DFT results

PET-OMat-S (machine-learned potential) run on CoAgInBi (Pmn2₁, orthorhombic), -0.75% uniaxial strain along [100] finished: volume = 21 Å³/atom
HSE06 run on Zr₆AlGa₂N₃ (C2/m, monoclinic) finished: formation energy = -1.2 eV/atom
HSE06 run on HfIrIn₅ (P4/mmm, tetragonal) finished: density of states within about 0.2 eV of the Fermi level = 0.363 states/eV per atom
HISS run on GdCoGe₃ (I4mm, tetragonal), on the lattice of LaCoGe3 finished: theoretical band gap = 0.0 eV
SevenNet-0 (machine-learned potential) run on RbBiSTe (R3m) finished: lowest optical phonon at the zone centre (negative if imaginary) = 33.33 cm⁻¹
PBEsol run on Ca₂Co₂N₃ (C2/m, monoclinic), at 10 GPa finished: longest distance from Co to its first shell of neighbours = 1.923 Å, change in volume = -6.519 %
rVV10 run on monoclinic tetrathiafulvalene (C₆H₄S₄) finished: volume = 14 Å³/atom [lab value: volume 13.85 Å³/atom (98 K, diffraction)]
optB88-vdW run on Ag₅Al₂ (I4/mmm, tetragonal) finished: formation energy = 0.0 eV/atom
PBEsol run on Sr2AuAsO6 (C2/m) finished: volume = 13 Å³/atom
PBEsol run on Ti₂Nb₃Ru₅ (P4/mmm, tetragonal), +4.5% shear strain between [001] and [110] finished: density of states within about 0.2 eV of the Fermi level = 0.909 states/eV per atom, energy relative to the unstrained cell = 7.818 meV/atom, shear stress = 3.848 GPa
vdW-DF-cx run on VSn₂PtS₈ (P2/m, monoclinic), -1.2% uniaxial strain along [100] finished: density of states within about 0.4 eV of the Fermi level = 0.302 states/eV per atom, spin polarisation near the Fermi level = 57.49 %, largest spin moment on one atom = 1.197 μB
r²SCAN-L run on HgMg₇S₆Se₂ (P3m1, trigonal) finished: electron effective mass = 0.34 m_e
PBEsol run on Mn₂FePtNi₂ (P4mm, tetragonal) finished: lattice constant a = 2.718 Å, lattice constant c = 10.02 Å, density = 10.73 g/cm³, mean distance to the nearest neighbour = 2.512 Å
LMBJ run on α-elemental boron, +0.8% biaxial strain in the (11-20) plane finished: theoretical smallest direct gap = 2.054 eV [lab value: B (amorphous): smallest direct gap 1.38 eV (film, from spectral dependence of imaginary permittivity, optical constants)]
SevenNet-0+D3(BJ) (machine-learned potential) run on K₃CrO₈ (I4̄2m, tetragonal) finished: volume = 14 Å³/atom [lab value: volume 14.14 Å³/atom (173 K, diffraction)]
PBE0 run on SnPtS4 (P2/c) finished: theoretical band gap = 2.7 eV